Calculated properties

When rock-salt tin arsenide (space group Fm-3m) is calculated with PBEsol, the formation energy is -0.10 eV atom⁻¹.

We ran PBE on Cd2SSe (space group P63mc) and found that its formation energy is -0.62 eV atom⁻¹.

When intermetallic Fe2MnPt3Ni2 (space group Pmmm) is calculated with optB88-vdW (remark: doubtful: it includes the strain energy of another functional's geometry), the formation energy is -0.13 eV atom⁻¹.

We ran rVV10 on Nb2CGe MAX phase (space group P63/mmc) (remark: doubtful: it includes the strain energy of another functional's geometry) and found that its formation energy is -0.50 eV atom⁻¹.

As measured, Ge2Sb2Te5 (P-3m1) has a formation enthalpy of -96.16 kJ/mol (layered tetradymite-like, 298 K, silver-saturated, extrapolated from 455-505 K, EMF of galvanic cells). We ran MACE-MPA-0 (machine-learned potential) on hexagonal GST (remark: doubtful: it includes the strain energy of another functional's geometry) and found that its formation energy is -0.13 eV atom⁻¹.

As measured, MoN (phase not stated) has a formation enthalpy of -17 kcal/mol, or -0.369 eV/atom. When delta2-molybdenum mononitride is calculated with PBE+D3(BJ), the formation energy is -0.52 eV atom⁻¹.

When CdSnO2 (space group P4mm) is calculated with PBE+D3(BJ), the formation energy is -0.99 eV atom⁻¹.

We ran PET-OMat-S (machine-learned potential) on the niobium vanadium nitride Nb3V2N5 (space group C2/m) (remark: not the ground state) and found that its formation energy is -0.95 eV atom⁻¹.

When Bi4PO4I (space group C2/m) is calculated with r²SCAN (remark: doubtful: it includes the strain energy of another functional's geometry), the formation energy is -0.93 eV atom⁻¹.

When the hafnium molybdenum nitride HfMo2N3 (space group P-3m1) is calculated with PBE+rVV10L, the formation energy is -0.75 eV atom⁻¹.

We ran MACE-MPA-0 (machine-learned potential) on the zirconium tantalum molybdenum silicide Zr3Ta3Mo2Si4 (space group Amm2) and found that its formation energy is -0.57 eV atom⁻¹.

We ran r2SCAN+rVV10 on WSTe (space group P-6m2) (remark: doubtful: it includes the strain energy of another functional's geometry) and found that its formation energy is -0.42 eV atom⁻¹.

When strontium stannate (SrSnO3) (space group Imma) is calculated with MACE-MPA-0 (machine-learned potential), the formation energy is -2.38 eV atom⁻¹.

We ran AM05 on CoAuSi2As2 (space group R3m) (remark: doubtful: it includes the strain energy of another functional's geometry) and found that its formation energy is -0.01 eV atom⁻¹.

Measurements on AlCu (C2/m) find a formation enthalpy of -9.8 kcal/mol, or -0.212 eV/atom (298 K). We ran revTPSS on AlCu (space group P-1) (remark: doubtful: it includes the strain energy of another functional's geometry) and found that its formation energy is -0.20 eV atom⁻¹.

When BiSbN2Cl2 (space group Cmmm) is calculated with SCAN (remark: doubtful: it includes the strain energy of another functional's geometry), the formation energy is 0.23 eV atom⁻¹.

We ran PBE on ordered Zn0.75Hg0.25S0.25Se0.5Te0.25 (space group Pm) and found that its formation energy is -0.50 eV atom⁻¹.

When VNb2CN2 (space group P-6m2) is calculated with MACE-MPA-0 (machine-learned potential), the formation energy is -0.65 eV atom⁻¹.

We ran PBE+U on the silver manganese iron oxide Ag3MnFe2O6 (space group P-3m1) and found that its formation energy is -1.29 eV atom⁻¹.

When the lanthanum yttrium vanadium oxide LaYV2O6 (space group Pmn21) is calculated with PBEsol, the formation energy is -3.04 eV atom⁻¹.

We ran PBE on Mg2YPO6 (space group Cc) and found that its formation energy is -2.56 eV atom⁻¹.

We ran WC on the hafnium cobalt nickel silicide Hf2CoNi3Si4 (space group C222) (remark: doubtful: it includes the strain energy of another functional's geometry) and found that its formation energy is -0.80 eV atom⁻¹.

We ran PBE on the beryllium zinc sulfide BeZnS2 (space group P-6m2) (remark: doubtful: it includes the strain energy of another functional's geometry) and found that its formation energy is -0.63 eV atom⁻¹.

When ZrSiO4 (I41/amd) is measured, the formation enthalpy is -2024 kJ/mol (298 K, NIST-JANAF thermochemical tables). We ran PBE on zirconium silicate (ZrSiO4) (space group P4/mmm) (remark: doubtful: it includes the strain energy of another functional's geometry) and found that its formation energy is -2.27 eV atom⁻¹.

As measured, MgSiO3 (Pnma) has a formation enthalpy of -1450 kJ/mol (perovskite, 298 K). When bridgmanite (MgSiO3) (space group Pnma) is calculated with PBEsol, the formation energy is -2.76 eV atom⁻¹.

We ran PET-OMat-S (machine-learned potential) on AlBP2 (space group P-3m1) (remark: doubtful: it includes the strain energy of another functional's geometry) and found that its formation energy is 0.12 eV atom⁻¹.

We ran PBEsol on Pb2GeSe3 (space group P3m1) and found that its formation energy is -0.42 eV atom⁻¹.

We ran LDA on CrPO2S2 (space group Cmmm) (remark: doubtful: it includes the strain energy of another functional's geometry) and found that its formation energy is -1.08 eV atom⁻¹.

When A15 Nb3Ga is calculated with MS2, the formation energy is -0.22 eV atom⁻¹.

We ran PBE+D3(BJ) on calcium stannate (CaSnO3) (space group R3m) (remark: doubtful: it includes the strain energy of another functional's geometry) and found that its formation energy is -2.19 eV atom⁻¹.

We ran SevenNet-l3i5 (machine-learned potential) on the titanium tantalum silicide TiTaSi4 (space group Amm2) and found that its formation energy is -0.50 eV atom⁻¹.

When BP (F-43m) is measured, the formation enthalpy is -115 kJ/mol (give or take 0.024, from β-rhombohedral boron and white phosphorus, at 298 K, by fluorine combustion calorimetry). We ran r²SCAN on wurtzite BP (space group P63mc) and found that its formation energy is -0.48 eV atom⁻¹.